Cu (copper) (Fm-3m) by vdW-DF-cx -> rigidity modulus μ of the isotropic aggregate 57.0 GPa, isotropic Young's modulus 153 GPa, isotropic Poisson ratio ν 0.341, elastic stiffness constant C11 199 GPa, elastic stiffness constant C12 140 GPa, elastic stiffness constant C13 140 GPa [experiment: shear modulus = 45.4 GPa (polycrystal, 295 K, reviewed average of published measurements), Young's modulus = 129.8 GPa (isotropic), Poisson's ratio = 0.35 (298 K), C11 = 169 GPa (fcc), C12 = 122.1 GPa (single crystal, 298 K)]
body-centered cubic niobium by LDA -> rigidity modulus μ of the isotropic aggregate 23.2 GPa, isotropic Young's modulus 66.9 GPa, isotropic Poisson ratio ν 0.442, elastic stiffness constant C11 276 GPa, elastic stiffness constant C12 150 GPa, elastic stiffness constant C13 150 GPa [experiment: shear modulus = 38 GPa (bcc), Young's modulus = 103 GPa (bcc, 298 K), Poisson's ratio = 0.39 (bcc), C11 = 247 GPa (single crystal, 300 K), C12 = 138.7 GPa (single crystal, 300 K)]
CeVO4 (cerium vanadate) (I4_1/amd) by revPBE+D3 -> rigidity modulus μ of the isotropic aggregate 39.2 GPa, isotropic Young's modulus 105 GPa, isotropic Poisson ratio ν 0.334, elastic stiffness constant C11 194 GPa, elastic stiffness constant C12 24.2 GPa, elastic stiffness constant C13 67.3 GPa
cubic zinc selenide by RPBE -> rigidity modulus μ of the isotropic aggregate 26.1 GPa, isotropic Young's modulus 66.8 GPa, isotropic Poisson ratio ν 0.278, elastic stiffness constant C11 72.7 GPa, elastic stiffness constant C12 39.0 GPa, elastic stiffness constant C13 39.0 GPa [experiment: shear modulus = 29 GPa (polycrystal, 298 K), Young's modulus = 67 GPa (zincblende), Poisson's ratio = 0.28 (sphalerite, CVD material), C11 = 86.4 GPa (cubic), C12 = 48.8 GPa (cubic, 293 K)]